Calculated properties

Compound; Symmetry; System; Functional; Remark; Result; expt.
Hf3S5Se; R3, rhombohedral; -; rVV10; -; formation energy -1.63 eV per atom; -
Nb2SnSe6; P-3m1, trigonal; -; r2SCAN+rVV10+SOC; -; volume 23.5 Å³ per atom; -
monoclinic Y2O3; C2/m; +2.25% uniaxial strain along [100], other dimensions held; HSE06; -; theoretical band gap 5.59 eV; unstrained Y2O3 (Ia-3): band gap = 5.6 eV (approximate)
Na2SrAsF; P4/mmm; -; MS2; -; volume 21.1 Å³ per atom; -
scheelite-type barium tungstate; -; -; r2SCAN; -; "lattice constant a 5.644 Å; lattice constant c 12.68 Å; density 6.332 g/cm³; mean distance to the nearest neighbour 1.944 Å"; a = 5.613, c = 12.72 Å (tetragonal), density = 6.35 g/cm³ (tetragonal)
AuAgCu; I4mm, tetragonal; -; PBEsol; -; elastic Debye temperature 216.7 K; -
Zr4ZnC2Sb; P-6m2, hexagonal; -; PBEsol; without LO-TO splitting; highest zone-center phonon 561 cm⁻¹; -
Ti3Mo3Al2; Pmm2, orthorhombic; on the lattice of W3Mo3Al2; r2SCAN+D3(BJ)+SOC; -; density of states within about 0.2 eV of the Fermi level 1.210 states/eV per atom; -
TiSi3C4; P3m1; -; GAM; -; elastic Debye temperature 874.7 K; -
Hf2SiN; Immm, orthorhombic; -; LDA; -; "density of states within about 0.2 eV of the Fermi level 0.484 states/eV per atom; mean Fermi velocity 4.120 10⁵ m/s"; -
Be2Ge2P3Sb; C2, monoclinic; -; PBEsol; -; lowest optical phonon at the zone centre (negative if imaginary) 102.6 cm⁻¹; -
Li2BeSiSe4; I-4, tetragonal; -; WC; doubtful: it includes the strain energy of another functional's geometry; formation energy -0.86 eV per atom; -
Ti2RhAl3; P3m1; -; PBEsol; -; "elastic constant C33 271.6 GPa; elastic constant C44 44.83 GPa; Drude plasma energy (mean over directions) 3.003 eV; Drude plasma energy (in the basal plane) 3.578 eV; Drude plasma energy (along c) 1.205 eV; resistivity times mean free path, ρλ (mean over directions) 19.88 10⁻¹⁶ Ω m²"; -
HfAuCuIn; F-43m; -; PBEsol; -; "density of states within about 0.2 eV of the Fermi level 0.331 states/eV per atom; mean Fermi velocity 7.147 10⁵ m/s; shear modulus (Hill average) 36.40 GPa; Young's modulus (Hill average) 100.7 GPa; elastic constant C11 163.1 GPa; elastic constant C12 134.2 GPa"; -
Bi2Se2Te; Immm, orthorhombic; -; HSE06+D3(BJ); -; theoretical band gap 0.46 eV; Bi2Se2Te (alloy, R-3m): band gap = 0.25 eV (ARPES at 10-80 K)
Cs2ZnH4; I4/mmm, tetragonal; -; HSE06; -; theoretical smallest direct gap 2.822 eV; -
NaFeS2; C2/m, monoclinic; -; HSE06; "not the ground state; doubtful: it relaxed to a cell whose proportions differ from the given one's by over 8%"; elastic Debye temperature 339.8 K; -
Be2ZnSe2Te; I-4m2, tetragonal; -; r2SCAN; -; formation energy -0.72 eV per atom; -
InAg6Al; P-6m2, hexagonal; -; HISS; -; theoretical band gap 0.00 eV; -
θ-manganese mononitride; I4/mmm, tetragonal; +3% uniaxial strain along [110]; MACE-MPA-0 (machine-learned potential); -; volume 9.2 Å³ per atom; -
RuAl2; Fddd; -; TPSSh; -; theoretical band gap 0.56 eV; band gap = 0.3 eV (polycrystal, 95% dense, Arrhenius fit of resistivity above 500 K)
ZrTiZn; I4mm, tetragonal; -; PET-OMat-S (machine-learned potential); -; "elastic constant C44 76.97 GPa; Poisson's ratio (Hill average) 0.296; longitudinal speed of sound in a polycrystal 5.074 km/s; transverse speed of sound in a polycrystal 2.730 km/s; elastic Debye temperature 343.6 K"; -
TaAlC2; P4/mmm, tetragonal; on the lattice of HfAlC2; HSE06; -; lowest optical phonon at the zone centre (negative if imaginary) -155.8 cm⁻¹; -
TiFe2Co2Au; Imm2, orthorhombic; -; PBEsol+SOC; doubtful; magnetic moment 1.07 μB per atom; -